Simulation summary

ordered Hf₀.₂Zr₀.₈Se₂ (space group C2/m); r2SCAN+D3(BJ); atomic volume 25.5 Å³/atom
Ca₄YIn₅ (space group P4/mmm); SevenNet-l3i5 (machine-learned potential); atomic volume 28.6 Å³/atom
Mg2SSe (space group I-42d); PBEsol+D3(BJ); atomic volume 23.6 Å³/atom
LaHfRh₂ (space group P4/mmm); r2SCAN+SOC; atomic volume 19.8 Å³/atom
NiCO₅ (space group P1); rVV10; atomic volume 11.2 Å³/atom
Hf (space group Im3̄m); r²SCAN; atomic volume 22.1 Å³/atom [experiment: Hf (P63/mmc): volume = 22.38 Å³/atom (diffraction)]
In3Ga3Se4Te2 (space group Cm); r2SCAN+D3(BJ); atomic volume 29.3 Å³/atom
IrSnS₄ (space group C2/m); rVV10; atomic volume 21.2 Å³/atom
W3RuIr2 (space group P4/mmm); r2SCAN+SOC; atomic volume 14.8 Å³/atom
IrPdPtAgO₆ (space group R3); HSE; atomic volume 11.4 Å³/atom
Ba₃Pd₇In₂ (space group C2/m); r²SCAN; atomic volume 21.9 Å³/atom
Rb₂NaRhF₆ (space group Fm3̄m); HSE; atomic volume 15.6 Å³/atom [experiment: volume = 15.31 Å³/atom (diffraction)]
ordered Na₀.₇₅Li₀.₂₅BC (space group P6̄m2); GGA-PBEsol; atomic volume 9.1 Å³/atom
Al3InSe4 (space group Cm); HSE06+D3; atomic volume 26.5 Å³/atom
tetragonal Pt₃Al (space group P4/mbm); TM; atomic volume 14.5 Å³/atom
HfZr5Au2N2 (space group I4/mmm); PET-OMat-S (machine-learned potential); atomic volume 17.6 Å³/atom
BaHfF₆ (space group Cmme); r²SCAN (remark: doubtful: two programs disagree under PBEsol); atomic volume 14.7 Å³/atom
YSc₃Al₄O₁₂ (space group Pm); SevenNet-0 (machine-learned potential); atomic volume 9.8 Å³/atom
Pd₅AuInSb (space group Amm2); MS1; atomic volume 16.2 Å³/atom
Ba₂Pt₃Zn₆ (space group P6̄2m); PET-MAD-S 1.6 (machine-learned potential); atomic volume 21.2 Å³/atom
ordered KNi₂Te₁.₅Se₀.₅ (space group Amm2); HSE; atomic volume 23.1 Å³/atom
Ir₂SbAsTe₂ (space group P2₁); HSE; atomic volume 20.8 Å³/atom
ordered CdTe₀.₃₇₅Se₀.₅S₀.₁₂₅ (space group Cm); SevenNet-l3i5 (machine-learned potential); atomic volume 31.7 Å³/atom
CoNiB2 (space group Pm); SevenNet-l3i5 (machine-learned potential); atomic volume 7.9 Å³/atom
Ca₅Ir₃S₁₂ (space group P6̄2m); r²SCAN; atomic volume 20.3 Å³/atom
ordered Al₀.₅Ga₀.₅PTe₂Se₂ (space group P1); vdW-DF3-opt1 (remark: doubtful: it relaxed to a cell whose proportions differ from the given one's by over 8%); atomic volume 28.3 Å³/atom
LaAlOSe₂ (space group C2/m); r²SCAN; atomic volume 19.1 Å³/atom
HfZr₂Pt₂NiAl₃ (space group Amm2); SevenNet-l3i5 (machine-learned potential); atomic volume 17.3 Å³/atom
HgZn4S2Se3 (space group Cm); Stillinger-Weber (force field); atomic volume 22.6 Å³/atom
Nb₂Ir₆Al₃Si (space group I4mm); GAM; atomic volume 14.1 Å³/atom
hcp In; GGA-PBEsol; atomic volume 25.7 Å³/atom [experiment: In (I4/mmm): volume = 26.14 Å³/atom (diffraction)]
TiNb2Mo6 (space group P-1); SevenNet-l3i5 (machine-learned potential); atomic volume 16.3 Å³/atom